Computed values

We ran r2SCAN meta-GGA on FePdPt₃ intermetallic (space group Cm, no. 8) and found that its calculated VBM–CBM gap is 0.00 eV.
When the (101̄0) surface of Zr₃RuZn₂ intermetallic (space group P3̄m1, no. 164) (12.0 Å thick film) is calculated with HSE06 hybrid DFT, the calculated VBM–CBM gap is 0.00 eV.
When the (010) surface of cesium strontium zinc selenide (Cs₂SrZn₂Se₄) (space group C2/m, no. 12) (8.4 Å thick film) is calculated with HSE06 hybrid DFT, the calculated VBM–CBM gap is 2.23 eV.
We ran DFT (PBEsol) on the (100) surface of IrSn₄ intermetallic (space group P4/nbm, no. 125) (12.7 Å thick film) and found that its calculated VBM–CBM gap is 0.00 eV. Experimentally, bulk IrSn4 (I41/acd) has a band gap of 0 eV (a metal, no gap).
When the (110) surface of AuAg₄ intermetallic (space group I4/m, no. 87) (9.1 Å thick film) is calculated with WC, the calculated VBM–CBM gap is 0.00 eV.
When strontium copper germanide (Sr₃Cu₂Ge₃) (space group Cmcm, no. 63) is calculated with r2SCAN meta-GGA, the calculated VBM–CBM gap is 0.00 eV.
When the (11-20) surface of Zr3TiAs4 (space group P3m1) (3.7 Å film) is calculated with r2SCAN+SOC, the calculated VBM–CBM gap is 0.00 eV.
When the (112̄0) surface of Co₂Pd₃Ni₂ intermetallic (space group R3m, no. 160) (6.5 Å thick film) is calculated with r2SCAN meta-GGA, the calculated VBM–CBM gap is 0.00 eV.